formula & symmetry & case & experimental value & theory & remark & volume [Å³/atom] \\
\hline
ScPtAgAl & F-43m & - & - & MACE-MPA-0 (machine-learned potential) & - & 17.0 \\
Hf3Si2 & P4/mbm & - & - & DFT (PBEsol) & - & 17.6 \\
TiV2NbO8 & P2/m & - & - & DFT (r2SCAN) & - & 10.6 \\
PdAgCuS4 & Imma & - & - & DFT (PBEsol) & - & 18.1 \\
Se (elemental selenium) & R-3m & - & Se (P21/c): volume 29.25 Å³/atom (150 K, diffraction) & r²SCAN+D4 & - & 26.3 \\
ordered Hf0.25Zr0.25Ti0.5Ge2 & Pmm2 & - & - & DFT (PBEsol) & - & 16.7 \\
HgCN2 & P21/c & - & volume 15.25 Å³/atom (diffraction) & r²SCAN+rVV10 & - & 15.1 \\
anticotunnite dimagnesium silicide & - & under uniaxial strain of +1.6% in the [001] direction & unstrained Mg2Si (Fm-3m): volume 21.22 Å³/atom (diffraction) & PET-OMat-S (machine-learned potential) & - & 19.9 \\
Cr4Mo3 & C2/m & - & - & DFT (PBEsol) & - & 13.1 \\
Sc3As2S & P-3m1 & - & - & MS1 & - & 19.9 \\
ScHf5N6 & C2/m & at 4 GPa & - & DFT (PBEsol) & - & 11.1 \\
CoSb2-type iridium dinitride & - & - & - & DFT (PBEsol) & - & 9.1 \\
NiMoF6 & R-3 & - & - & hybrid DFT (HSE06) & - & 13.6 \\
PtS2 (platinum(IV) sulfide) & R-3m & - & PtS2 (P-3m1): volume 18.26 Å³/atom (diffraction) & DFT (LDA) & - & 21.3 \\
PdPt2SbTe & P2_1/m & - & - & DFT (PBEsol) & - & 19.8 \\
CsAcTe2 & P6_3/mmc & - & - & DFT (r2SCAN) & - & 46.7 \\
Sc3Zn4Si4 & Immm & under uniaxial strain of -1.2% in the [010] direction & - & DFT (PBEsol) & - & 15.8 \\
In4GaAs3Bi2 & Imm2 & - & - & MACE-MPA-0 (machine-learned potential) & - & 25.9 \\
IrCo3Ni & Imm2 & - & - & DFT (PBEsol) & - & 11.2 \\
NiSi2 & Fm-3m & +1.5% biaxial strain in the (001) plane & unstrained NiSi2 (Fm-3m): volume 13.17 Å³/atom (diffraction) & DFT (LDA) & - & 12.9 \\
chalcopyrite CuGaS2 & I-42d & -2% uniaxial strain along [110] & unstrained CuGaS2 (I-42d): volume 18.75 Å³/atom (diffraction) & hybrid DFT (HSE06) & - & 18.7 \\
Nb2S5 & Pnma & - & - & DFT (PBEsol) & - & 23.8 \\
Hf3Ge2 & P4/mbm & - & - & DFT (r2SCAN) & - & 18.7 \\
Sc6CrIr5 & Immm & at 1.5 GPa & - & DFT (r2SCAN) & - & 16.8 \\
SrP3 & C2/m & at 1 GPa & - & DFT (PBEsol) & - & 20.8 \\
Ba4PI5 & Immm & - & - & DFT (r2SCAN) & - & 46.7 \\
KHSO3 & P-1 & - & - & DFT (LDA) & - & 11.8 \\
NiRhF6 & P-3 & - & - & DFT (r2SCAN) & - & 11.3 \\
WPO5 & C2/c & - & WPO5 (Pna21): volume 13.67 Å³/atom (diffraction) & PET-MAD-S 1.6 (machine-learned potential) & doubtful: it relaxed to a cell whose proportions differ from the given one's by over 8% & 12.3 \\
InHf5N4 & C2/m & - & - & DFT (PBEsol) & - & 13.9 \\
AsSb & Fm-3m & - & AsSb (R-3m): volume 25.35 Å³/atom (diffraction) & rev-vdW-DF2 & - & 24.8 \\
Ag (elemental silver) & - & -0.75% isotropic strain within the (110) plane & unstrained Ag (Fm-3m): volume 16.87 Å³/atom (diffraction) & MS-B86bl & - & 17.1 \\